Simulation summary

Q: What does r2SCAN+SOC give for Hg_Ag in AgLa2P2O [C2/m, monoclinic] (1 in 6)?
A: The calculated widest gap near the Fermi level is 0.303 eV and the calculated gap between filled and empty levels is 0.000 eV.

Q: What does r²SCAN give for S substituting for O (next to 2 Mn and 1 W) in Mn2HfWO8 [Cmmm] (1 in 16) (remark: not the ground state)?
A: The calculated widest gap near the Fermi level is 0.613 eV and the calculated gap between filled and empty levels is 0.613 eV.

Task: estimate the vdW-DF-cx result for Ni_Al in chalcopyrite AlCuTe2 (25% Ni).
Answer: calculated widest gap near the Fermi level 0.821 eV and calculated gap between filled and empty levels 0.000 eV
Experiment gives undoped AlCuTe2 (chalcopyrite, I-42d) a band gap of 2.06 eV (300 K).

Q: What does evGW@r2SCAN give for As_Ta in M'-TaYO4 (1 in 4)?
A: The calculated widest gap near the Fermi level is 6.708 eV and the calculated gap between filled and empty levels is 6.708 eV.
Experimentally, TaYO4 (P2/c) has an optical gap of 5.1 eV (at an unstated temperature, from absorption and luminescence, on a powder).

Q: What does HSE06 give for neutral V_Ga (site 5 of 6) in AlGa6P4As3 [Imm2, orthorhombic] (28-atom cell)?
A: The calculated widest gap near the Fermi level is 1.504 eV and the calculated gap between filled and empty levels is 0.000 eV.

Q: What does PBEsol give for Ca_Ta in fergusonite TaLuO4 [C2/c, monoclinic] (1 in 4)?
A: The calculated widest gap near the Fermi level is 3.245 eV and the calculated gap between filled and empty levels is 0.000 eV.

Q: What does HSE06 give for neutral V_Se (site 2 of 2) in CrRbSe2 [R3m, rhombohedral] (28-atom cell) (remark: doubtful)?
A: The calculated widest gap near the Fermi level is 0.799 eV.

Q: What does AM05 give for Sb substituting for Po in NaLiPo [P4/nmm] (1 in 8)?
A: The calculated widest gap near the Fermi level is 0.959 eV and the calculated gap between filled and empty levels is 0.000 eV.